First-principles data

Crystal & Space group & System & Method & Remark & Result & observed \\
\hline
H$_{3}$PO$_{4}$-induced Si–O bond rupture in aqueous solution for the borosilicate glass model Si(OH)$_{3}$-OB(OH)$_{2}$ & - & with 3 extra explicit water molecules and 1 M etchant, via an associative route & LC-ωPBE-D3(BJ)/SMD//B3LYP-D4 & this method missed its lab check & Gibbs energy barrier at 25 °C (largest rise from the reactants or any minimum reached first) 59.6 kJ/mol; log10 of the Eyring rate per bond in s⁻¹ (25 °C, 1 mol/L of etchant) 2.4 & - \\
Ni_4/NiAl(110) (clean surface) & - & most stable configuration found, no reaction with the surface & RPBE & the same calculation in r2SCAN+rVV10 missed its lab check; a larger cell may hold a lower, longer shape & binding energy per atom against isolated adatoms (positive if bound) 0.25 eV; energy to detach one atom as an isolated adatom 0.49 eV; energy per atom relative to the bulk metal 0.65 eV; binding energy per atom against free atoms (positive if bound) 3.49 eV; energy to split into adsorbed clusters of 2 and 2 atoms 0.71 eV & - \\
antipolar orthorhombic Pbca ZrO$_{2}$ with a lanthanum cation fraction of 6.25% and a compensating oxygen-vacancy concentration of 1.56% of O sites & - & fully relaxed, single Zr$_{30}$La$_{2}$O$_{63}$ SQS & HSE06 on r2SCAN+rVV10 geometries & not checked against measurements & calculated band gap (counting any defect levels) 5.0 eV & - \\
gaseous Me2SO & - & name: dimethyl sulfoxide & r2SCAN-D4//ωB97X-D3(BJ) & - & adiabatic ionization energy 8.52 eV & - \\
wurtzite GaN alloyed with B at 8.33% of the cation sites & - & 0 GPa, one Ga$_{44}$B$_{4}$N$_{48}$ quasirandom supercell, spatially uniform +P to −P switching through P6_3/mmc & r2SCAN meta-GGA & not checked against measurements & switching barrier 433.1 meV per formula unit; energy of the reversed state relative to the start, with the dopants left in place -0.1 meV per formula unit & - \\
dissociation of adsorbed BO into adsorbed B and O on Al/Co-terminated CoAl(110) & - & - & harmonic transition-state theory on RPBE//rev-vdW-DF2 & - & log10 of the forward rate constant in s⁻¹ (200 °C) -5.6; log10 of the forward rate constant in s⁻¹ (300 °C) -2.6; log10 of the forward rate constant in s⁻¹ (400 °C) -0.4; log10 of the backward rate constant in s⁻¹ (300 °C, per site at unit coverages) 6.2 & - \\
amorphous Si$_{3}$N$_{4}$ with surface densities of 4.3 NH$_{2}$ and 4.3 NH per nm² & - & inhibitor layer of butanethiol (bound by BuSH + NH2* → C4H9S* + NH3), surface cell area 1.16 nm², 0.9 molecules nm⁻² & r2SCAN+rVV10 & one patch of a glass that a learned potential made; the slab has a lower form; this layer may not form & highest occupied level of the slab (relative to vacuum) -4.83 eV; lowest unoccupied level of the slab (relative to vacuum) -0.84 eV & - \\
bare Rh(111) & - & reaction Co(C5H5)(CO)* → Co(C5H5)* + CO* (further dissociation; following CoCp(CO)2 → Co(C5H5)(CO)* + CO*; the grafted Co is bonded to three Rh of the surface), 0.99 nm² cell & r2SCAN+rVV10 & not checked against measurements; r2SCAN+rVV10's magnetism here may be an artefact & activation barrier 0.26 eV; reverse barrier 0.29 eV & - \\
amorphous 4:2:3 indium-gallium-zinc oxide & - & O atom (bonded to 2 In and 1 Ga; to 2 In and 2 Ga without the defect; 3.03 Å from the defect) at an O vacancy holding one H (charge +1; as H on metal; the missing O was bonded to 1 In, 1 Ga and 1 Zn; nearest metals Ga at 2.0 Å, Zn at 2.0 Å, In at 2.2 Å, In at 3.2 Å and In at 3.3 Å) & r2SCAN meta-GGA & not checked against measurements; a learned potential made the glass; includes a lasting rearrangement of the glass; without the cell's charged background, about 0.2 eV higher per unit of positive charge; with the core hole its sign may differ & initial-state O 1s binding-energy shift (relative to its element's mean in the defect-free film) 0.20 eV; initial-state O 1s binding-energy shift (relative to the same atom without the defect) -0.35 eV & - \\
amorphous HfSiO4 & - & one Ne atom, at one cell's bottleneck, in a ring of 4 Hf, 2 Si and 6 O atoms, centred 1.99 Å from the nearest atom of the undisturbed glass, closest contact Ne to O 2.41 Å & r2SCAN on r2SCAN+rVV10 geometries & not checked against measurements; a learned potential made the glass & barrier to permeation (highest point of the easiest path through the glass, relative to the free gas) 0.57 eV; barrier to diffusion (highest point of the easiest path through the glass, relative to the lowest site) 0.65 eV & - \\
amorphous SiO$_{2}$ surface with an OH density of 4.1 nm⁻² & - & reaction GeH4 → GeH3* + H* (with the H going to the surface's O, opening one of the surface's Si-O bonds), slab cell with a surface area of 1.45 nm² & optB88-vdW//r2SCAN+rVV10 & r2SCAN+rVV10 missed its lab check on barriers; one patch of a glass that a learned potential made; the reference surface relaxed to a lower form; the slab has a lower form & activation barrier (from the adsorbed state) 2.47 eV; transition-state energy (relative to the separated reactants) 2.04 eV & - \\
the reaction Ta(NH2)Br5* → Ta(HBr)(NH)Br4* on N-terminated ε-TaN(10-11) & - & - & RPBE//rev-vdW-DF2 & the barrier may be far too high, as the path may not begin at the reactant's lowest pose & activation barrier from the adsorbed reactant 1.73 eV & - \\
amorphous In-Ga-O with In:Ga = 3:1 & - & O atom (neighbours Ga at 1.91 Å (which has 4 O), In at 2.18 Å (5 O), In at 2.29 Å (6 O), In at 2.36 Å (6 O); 3.76 Å from the defect) at an O vacancy (charge +2; the missing O was bonded to 2 In and 2 Ga; nearest metals In at 2.2 Å, Ga at 2.4 Å, In at 2.5 Å, Ga at 2.6 Å and Ga at 3.4 Å) & r2SCAN ΔSCF & not checked against measurements; a learned potential made the glass; includes a lasting rearrangement of the glass; without the cell's charged background, about 0.2 eV higher per unit of positive charge & core-level O 1s binding-energy shift (relative to its element's mean in the defect-free film) 0.59 eV & - \\
Mo in place of one Al atom 5.4 Å below the Al-terminated Al3Ti(110) surface & - & - & RPBE on rescaled rev-vdW-DF2 geometries & the same calculation in rev-vdW-DF2 missed its lab check on pure metals & substitution energy (Mo taken from solid Mo, Al returned to solid Al) 1.20 eV & - \\
clean amorphous Al$_{2}$O$_{3}$ & - & Cl atom (bonded to Al of the surface) of reacted HCl (split into Cl (on Al) and H (on O)), at a coverage of 0.90/nm² & r2SCAN+rVV10 & one small patch, and a learned potential made the glass; other products may be lower & bond length Cl-Al (to the surface) 2.12 Å; height above the adsorbate-free surface's top heavy atom 1.9 Å & - \\
3C polytype of SiC (F-43m) with tin substituting for 3.12% of the carbon at a dopant density of 1.5×10²¹ cm⁻³ & - & neutral dopants arranged periodically, fixed undoped r2SCAN cell, without spin-orbit interaction & HSE06 on r2SCAN geometries & not checked against measurements; the valence band edge is ill-defined & calculated mean energy of the lowest impurity band in the gap (above the valence band edge) 0.37 eV; calculated bottom of the lowest impurity band in the gap (above the valence band edge) 0.37 eV; calculated top of the lowest impurity band in the gap (above the valence band edge) 1.08 eV; filling of the lowest impurity band in the gap 100 %; share on Sn of the lowest impurity band in the gap 37 %; share on Sn's neighbors of the lowest impurity band in the gap 22 % & - \\
Si$_{2}$N$_{2}$O & Cmc2$_{1}$ & substitutional zinc impurity at the silicon site, charge 0, spin 1, about C1 symmetry, nucleus: Si with 1 O at 1.62 Å and 3 N at 1.71 to 1.74 Å, 1.74 Å from the atom with the most spin, mean of 2 alike & PBEsol on HSE06 geometries & - & net spin on the atom (in its Voronoi cell) 0.003 electrons & - \\
amorphous phase of InGaZnO$_{4}$ & - & reaction Zn-O + HF → Zn-F + H-O of one molecule with one Zn-O bond, lowest identified by screening such bonds & rev-vdW-DF2 on r2SCAN+rVV10 geometries & the same calculation in r2SCAN+rVV10 missed its lab check on reaction energies; a learned potential made the glass; the search is unsure in glasses with a metal; includes a lasting rearrangement of the glass & reaction energy (from the free gas and the empty glass, negative if favourable) -1.04 eV & - \\
an isolated pair of neutral Si and Cl atoms & - & lowest electronic state found, the interaction energy over the bare nuclei's repulsion & scalar-relativistic r2SCAN & not checked against measurements & screening function (1.5 Å apart) 0.00112; screening function (1.6 Å apart) -0.000273; screening function (1.8 Å apart) -0.00190 & - \\
bare TiN(100) slab & - & reaction Si2Cl6 → SiCl3* + SiCl3*, 1.16 nm² supercell, gas pressure 10 Pa & transition-state theory on optB88-vdW//r2SCAN+rVV10 & r2SCAN+rVV10 missed its lab check on sticking probabilities; with estimated vibrations & log10 of the reverse rate constant in s⁻¹ (250 °C) 6.9 & - \\
Pca2_1 HfO$_{2}$ (100) slab in vacuum (5 cation layers) & - & polar axis ∥ c, adsorbate-free & HSE06 on r2SCAN+rVV10 geometries & this method missed its lab check; the k-mesh can miss a band edge & ionisation energy (from the bulk band edge, mean of both faces) 8.77 eV & - \\
(2×1) Si(100) with Cl on every dimer atom, one each & - & etch step (*Si)GeCl3 → *SiCl + GeCl2(g) (GeCl2 leaving; once the site has reacted with 2 Cl2; Ge in place of the reacting Si atom), A = 1.18 nm² per surface cell & rev-vdW-DF2//r2SCAN+rVV10 & r2SCAN+rVV10 missed its lab check on desorption; includes the strain of a crowded layer & reaction energy (to the separated products) -0.60 eV; desorption energy of the gaseous product 0.32 eV & - \\
zinc blende GeSi & - & substitutional iridium impurity at the germanium site & r2SCAN meta-GGA & - & Bader charge of the Ir atom (defect charge +1) -1.89 e; Bader charge of the Ir atom (defect charge 0) -2.07 e; Bader charge of the Ir atom (defect charge -1) -2.23 e & - \\
TiB$_{2}$ & P6/mmm & - & optB86b-vdW on r2SCAN geometries & - & energy of formation -1.1 eV per atom & formation enthalpy = -323.9 kJ/mol, or -1.119 eV/atom \\